Q: What does HSE06@PBE give for a neutral Te vacancy in WMoS3Te (P3m1) (24-atom cell)?
A: The calculated largest energy gap near the Fermi level is 0.778 eV and the calculated HOMO-LUMO gap is 0.778 eV.

As measured, MgZn2O3 (alloy, P63mc) has a band gap of 3.99 eV (film, optical transmission).
Task: estimate the r2SCAN+rVV10 result for the Ga_Zn defect (site 3 of 4) in MgZn₂O₃ (#8) (with 25% gallium).
Answer: calculated largest energy gap near the Fermi level 1.430 eV and calculated HOMO-LUMO gap 0.000 eV

Task: estimate the r2SCAN+D3(BJ)-ATM result for a neutral Sc vacancy in In2ScAlO6 (P-6m2) (40-atom cell).
Answer: calculated largest energy gap near the Fermi level 1.672 eV and calculated HOMO-LUMO gap 0.338 eV

Task: estimate the GGA-PBE result for the neutral Vac_O defect (site 1 of 6) in ordered Hf₀.₂₅Zr₀.₇₅O₂ (#38) (24-atom simulation cell).
Answer: calculated largest energy gap near the Fermi level 2.836 eV and calculated HOMO-LUMO gap 0.933 eV

Task: estimate the PBE+D3(BJ) result for CdAs₂O₆ (#162).
Answer: calculated largest energy gap near the Fermi level 2.210 eV and calculated HOMO-LUMO gap 2.210 eV

Task: estimate the HSE result for In₃GaAl₂P₆ (#115).
Answer: calculated largest energy gap near the Fermi level 2.093 eV and calculated HOMO-LUMO gap 2.093 eV

Task: estimate the HSE06@PBE result for HfSnO₄ (#109).
Answer: calculated largest energy gap near the Fermi level 4.086 eV and calculated HOMO-LUMO gap 4.086 eV

Task: estimate the PBE0 result for a neutral In vacancy in InAl3O6 (R3) (40-atom cell).
Answer: calculated largest energy gap near the Fermi level 3.518 eV, calculated HOMO-LUMO gap 1.607 eV, total spin magnetic moment of the cell 3 μB and largest single-site spin moment (m_max) 0.636 μB

When KBe2BO3F2 (R32) is measured, the optical gap is 9.7 eV (7 K, lowest).
Q: What does HSE06+D3(BJ) give for KBBF (KBe₂BO₃F₂) (#155)?
A: The calculated largest energy gap near the Fermi level is 7.801 eV and the calculated HOMO-LUMO gap is 7.801 eV.

Q: What does HSEsol give for the neutral Mg_Zn defect (site 3 of 4) in ordered Mg₀.₁₂₅Zn₀.₈₇₅O (#38) (32-atom simulation cell)?
A: The calculated largest energy gap near the Fermi level is 2.706 eV and the calculated HOMO-LUMO gap is 2.706 eV.

Task: estimate the HSE result for Hg replacing Sc (site 2 of 3) in Al<sub>2</sub>InN<sub>6</sub>Sc<sub>3</sub> (P3m1, No. 156) (site fraction 1/9).
Answer: calculated largest energy gap near the Fermi level 2.343 eV, calculated HOMO-LUMO gap 0.000 eV, total spin magnetic moment of the cell 0.994 μB and largest single-site spin moment (m_max) 0.165 μB

Task: estimate the HSE06@PBE result for ordered Sn₀.₅Ge₀.₂₅Si₀.₂₅O₂ (#65).
Answer: calculated largest energy gap near the Fermi level 3.285 eV and calculated HOMO-LUMO gap 3.285 eV

When unstrained MgBr2 (P-3m1) is measured, the band gap is 8.2 eV.
Q: What does vdW-DF-cx give for CdI2-type MgBr2 (P-3m1) (under -0.5% of biaxial strain in the (0001) plane)?
A: The calculated largest energy gap near the Fermi level is 4.825 eV and the calculated HOMO-LUMO gap is 4.825 eV.

Task: estimate the optB88-vdW result for the P_Te defect (next to 2 Bi and 1 Sb) in Sc₂BiSbSe₄Te₂ (#1) (1/6 substitution).
Answer: calculated largest energy gap near the Fermi level 0.323 eV and calculated HOMO-LUMO gap 0.000 eV

Task: estimate the PBEsol0 result for ordered In₀.₅Ga₀.₃₇₅Al₀.₁₂₅N (#8).
Answer: calculated largest energy gap near the Fermi level 2.352 eV and calculated HOMO-LUMO gap 2.352 eV

Q: What does r2SCAN+D3(BJ)-ATM give for the neutral Vac_O defect (next to 6 Mg) in Mg₂ZnO₃ (#164) (24-atom simulation cell)?
A: The calculated largest energy gap near the Fermi level is 1.625 eV and the calculated HOMO-LUMO gap is 1.625 eV.